According to PBEsol, MgSc3Mn2 [P4/mmm] (remark: without LO-TO splitting) has a highest Γ-point phonon frequency of 257 cm-1.

According to r2SCAN0, wurtzite boron monophosphide (+1.5% biaxial strain in the (10-10) plane, other dimensions held) has a theoretical min. direct gap of 4.341 eV, an energy relative to the unstrained structure of 7.426 meV per atom and a mean in-plane stress σ∥ (positive = tensile) of 7.031 GPa. When BP (F-43m) is measured, the smallest direct gap is 4.25 eV (film, photo- and electroreflectance).